Simulation summary

crystal  space group  method  volume [Å³/atom]  lab value
Fr2K4Co2O5  P42/mnm  r2SCAN+rVV10  20.6  -
SrLa2Sc2O7  I4/mmm  HSE06  14.2  -
NdCdIn2  P4/mmm  r2SCAN  25.3  -
wurtzite lithium iodide  -  r2SCAN  33.0  LiI (Fm-3m): volume 27.00 Å³/atom (diffraction)
Rh5AuGa4  R-3m  r2SCAN  14.1  -
Sb8S3  R-3m  vdW-DF3-opt2  27.7  -
BaBi2O6  P-31m  r2SCAN  17.5  -
SrGa4Se7  Pmn21  HSE06  27.6  -
NiRh6Ga5  Immm  r2SCAN  13.3  -
NaBeAsO4  I-4  r2SCAN  12.0  -
Zn2SnS4  I-42m  r2SCAN  22.5  -
YInTe3  Cmc21  r2SCAN+rVV10  36.0  -
RhAsSe  Pbca  r2SCAN  18.1  -
HfMn  Fd-3m  r2SCAN  17.6  -
KBa2Ga2F11  I4/mmm  r2SCAN  16.4  -
Y5AlSe4  I4/m  r2SCAN  24.8  -
La2Mn3CuGe4  P-4m2  r2SCAN  19.4  -
Fe3Co3Ga2  Pmmm  r2SCAN  11.7  -
HfV2O6  C2/m  HSE06  13.6  -
half-Heusler MgPtSn  -  r2SCAN  20.8  -
SrZnAsF  P4/nmm  r2SCAN+rVV10  18.8  -
Na4Li5(BO3)3  C2/c  r2SCAN  10.0  volume 10.00 Å³/atom (diffraction)
K4CoMo3O12  P-1  r2SCAN+U  17.5  -
V3Ni  Pm-3n  r2SCAN+rVV10  12.4  -
Al2Te2Se  Imm2  r2SCAN+rVV10  29.8  -
γ-cuprous bromide  -  r2SCAN+rVV10  22.1  volume 23.09 Å³/atom (diffraction)
Ta2V3B6  Cmmm  r2SCAN  9.5  -
HfCd  P4/nmm  optB86b-vdW  21.0  -
Ni2RhP  Cmcm  r2SCAN  11.5  -
Ca3BN3  P4/mmm  r2SCAN  14.6  volume 14.78 Å³/atom (diffraction)
Ta2CoB2  P4/mbm  r2SCAN  11.2  -
Sr3Au8  Immm  r2SCAN  23.8  -